According to r2SCAN+rVV10, GdI6Sb in C2 has a μ0M of 0.24 T.
According to r2SCAN+U, F6LiMoNa in C2/c has a μ0M of 0.20 T.
According to r2SCAN+U+rVV10, CuF5Rh in C2/c has a μ0M of 0.13 T.
According to r2SCAN+U, Ba4CaCr4Cu2F28 in C2 has a μ0M of 0.17 T.
According to DFT (r2SCAN), Ga2RuY8 in C2/m has a μ0M of 0.049 T and a spin polarization at EF of 14 %.
According to DFT (r2SCAN), GdK3O8P2 in P2_1/m has a μ0M of 0.41 T. Measurements on it find a saturation moment per atom of 0.4807 μB (powder, in a saturating field, 1.8 K, saturation of M(H) up to 7 T).
At the r2SCAN+U level, CoNi2O24P6Ti3 in P1 shows a μ0M of 0.027 T.
According to DFT (r2SCAN), Ca4F3Mg4O17P4 in C2 has a μ0M of 0.032 T.